First-principles data

Q: What does DFT (PBE) give for Zr3WRu2Si3 (Amm2, no. 38) (+3% biaxial strain in the (001) plane, other dimensions held)?
A: The electronic density of states near the Fermi level (within about 0.2 eV) is 0.431 states/eV per atom, the energy difference ΔE with respect to the unstrained lattice is 36.84 meV/atom and the average in-plane stress (tensile positive) is 11.17 GPa.

Task: estimate the DFT (PBEsol) result for ordered Sn0.5Ge0.5 (P3m1, no. 156) (-1.2% uniaxial strain along [0001]).
Answer: ⟨ε_⊥⟩ 0.291 %

Q: What does DFT (PBE) give for CsRbSnBr2Cl4 (I-4m2, no. 119) (+3% shear strain between [100] and [001])?
A: The energy difference ΔE with respect to the unstrained lattice is 0.532 meV/atom and the shearing stress (τ) is 0.161 GPa.

Q: What does PBE+SOC give for Ga2NAs (R3m, no. 160)?
A: The calculated energy gap is 0.00 eV.

Q: What does PET-OMat-S (machine-learned potential) give for ordered Ta0.375Nb0.625N (P3m1, no. 156) (+3% biaxial strain in the (0001) plane)?
A: The energy difference ΔE with respect to the unstrained lattice is 41.51 meV/atom and the average in-plane stress (tensile positive) is 18.79 GPa.

Task: estimate the DFT (PBEsol) result for Ga3PAs2 (P63mc, no. 186).
Answer: calculated energy gap 0.73 eV

Task: estimate the hybrid DFT (HSE06) result for rocksalt NaF.
Answer: calculated direct gap E_g,dir 8.204 eV
Experimentally, NaF (Fm-3m) has a band gap of 11.5 eV (approximate).

Task: estimate the DFT (PBE) result for CuAuO2 (R-3m, no. 166) (at 4 GPa).
Answer: volumetric change -2.858 %

Task: estimate the DFT (PBEsol) result for WS3 (Imma, no. 74).
Answer: formation energy -0.30 eV per atom

Q: What does SevenNet-0 (machine-learned potential) give for ordered CdS0.5Se0.5 (P-6m2, no. 187)?
A: The V/N is 22.6 Å³/atom.

Task: estimate the PW91 result for PtNi3Si4 (Pm, no. 6).
Answer: calculated energy gap 0.00 eV

Q: What does DFT (PBE) give for PdCd (P-6m2, no. 187) (on the lattice of AgCd)?
A: The electronic density of states near the Fermi level (within about 0.2 eV) is 0.485 states/eV per atom, the mean magnitude of the group velocity on the Fermi surface is 7.013 10⁵ m/s, the G_H is 20.86 GPa, the E_Hill is 55.93 GPa, the second-order elastic constant C11 is 79.59 GPa and the second-order elastic constant C12 is 42.59 GPa.

Task: estimate the SevenNet-l3i5 (machine-learned potential) result for PtAgCuAl (Pmmm, no. 47).
Answer: compression modulus 153 GPa

Q: What does SevenNet-0 (machine-learned potential) give for Sc4CdPb (P-6m2, no. 187)?
A: The G_H is 10.20 GPa, the E_Hill is 29.00 GPa, the second-order elastic constant C11 is 81.67 GPa, the second-order elastic constant C12 is 68.74 GPa, the second-order elastic constant C13 is 40.53 GPa and the second-order elastic constant C33 is 93.00 GPa.

Task: estimate the DFT (PBEsol) result for AgInB2C2 (P-3m1, no. 164).
Answer: formation energy 0.38 eV per atom

Q: What does DFT (PBE) give for Cs3RbPt2Cl12 (P-4m2, no. 115) (+6.75% shear strain between [001] and [100]) (remark: without LO-TO splitting)?
A: The maximum zone-center phonon frequency (no LO-TO splitting) is 318 cm-1.

Task: estimate the DFT (PBEsol) result for CrSe (Fm-3m, no. 225) (at 3 GPa).
Answer: electronic density of states near the Fermi level (within about 0.2 eV) 0.507 states/eV per atom, mean magnitude of the group velocity on the Fermi surface 6.558 10⁵ m/s, electron spin polarization in an energy window around E_F 57.34 %, G_H 45.08 GPa, E_Hill 115.3 GPa and second-order elastic constant C11 207.3 GPa

Task: estimate the DFT (PBEsol) result for KNa2Cl3 (Immm) (+2% uniaxial strain along [100]).
Answer: lattice parameter a 4.154 Å, b-axis length 5.886 Å, cell parameter along the c axis 12.22 Å, crystallographic density D_x 2.127 g/cm3, mean distance to the closest neighbouring atom 2.827 Å and shortest K–neighbor distance in the first coordination shell 2.943 Å

Q: What does DFT (PBE) give for ZrFe6Si6 (Cmmm) (+1.5% uniaxial strain along [1-100]) (remark: doubtful)?
A: The lattice parameter a is 4.876 Å, the b-axis length is 8.613 Å, the cell parameter along the c axis is 7.777 Å, the crystallographic density D_x is 6.048 g/cm3, the mean distance to the closest neighbouring atom is 2.424 Å and the shortest Fe–neighbor distance in the first coordination shell is 2.399 Å.

Q: What does PBE+D3(BJ) give for V3WS8 (Imm2, no. 44)?
A: The formation energy is -0.97 eV per atom.

Q: What does DFT (r2SCAN) give for Li4Rh2HgSi (R3m, no. 160) (remark: doubtful: it includes the strain energy of another functional's geometry)?
A: The formation energy is -0.42 eV per atom.

Task: estimate the DFT (PBE) result for InGaO3 (Cm, no. 8) (+1.5% biaxial strain in the (100) plane).
Answer: largest Ga–ligand distance in the first coordination shell 2.148 Å and out-of-plane strain normal to (100) -2.397 %

Task: estimate the optB86b-vdW result for VC (Fm-3m, no. 225) (on the lattice of NbC) (remark: without LO-TO splitting).
Answer: maximum zone-center phonon frequency (no LO-TO splitting) 294 cm-1

Task: estimate the DFT (PBEsol) result for a sheet of Pt2STe.
Answer: lattice parameter a 3.739 Å, mean distance to the closest neighbouring atom 2.450 Å, thickness d from the bottommost to the topmost atom 3.873 Å, shortest Te–neighbor distance in the first coordination shell 2.577 Å and largest Te–ligand distance in the first coordination shell 2.577 Å

Task: estimate the LAK result for In2GaAl3N6 (Cm, no. 8) (+4.5% shear strain between [100] and [010]).
Answer: calculated direct gap E_g,dir 2.425 eV

Task: estimate the PET-MAD-S 1.6 (machine-learned potential) result for NaSnIBr2 (P4/mmm, no. 123).
Answer: G_H 6.56 GPa, E_Hill 17.69 GPa, second-order elastic constant C11 47.09 GPa, second-order elastic constant C12 7.42 GPa, second-order elastic constant C13 5.42 GPa and second-order elastic constant C33 44.04 GPa

Q: What does GFN1-xTB (tight binding) give for Sn4Ge7Si (P3m1, no. 156) (-0.8% biaxial strain in the (0001) plane)?
A: The V/N is 26.4 Å³/atom.

Q: What does PET-OMat-S (machine-learned potential) give for CoNiGeSi (Pmm2, no. 25) (remark: doubtful: it relaxed to a cell whose proportions differ from the given one's by over 8%)?
A: The V/N is 12.3 Å³/atom.

Q: What does DFT (PBEsol) give for Mn5CdSe (P4/mmm, no. 123) (-1.6% biaxial strain in the (001) plane)?
A: The lattice parameter a is 3.759 Å, the cell parameter along the c axis is 6.942 Å, the crystallographic density D_x is 7.889 g/cm3, the mean distance to the closest neighbouring atom is 2.497 Å, the shortest Cd–neighbor distance in the first coordination shell is 2.658 Å and the largest Cd–ligand distance in the first coordination shell is 2.692 Å.

Task: estimate the DFT (PBEsol) result for PtNi (P-6m2, no. 187).
Answer: formation energy -0.01 eV per atom
As measured, PtNi (P4/mmm) has a formation enthalpy of -19 kJ/mol (298 K, calorimetry).

Task: estimate the PW91 result for Bi (P4/nmm).
Answer: mean magnitude of the group velocity on the Fermi surface 11.18 10⁵ m/s

Task: estimate the r2SCAN+rVV10 result for moncheite (PtTe2) (at 4.5 GPa).
Answer: V/N 23.4 Å³/atom
As measured, PtTe2 (P-3m1) at ambient pressure has a volume of 24.43 Å³/atom (diffraction).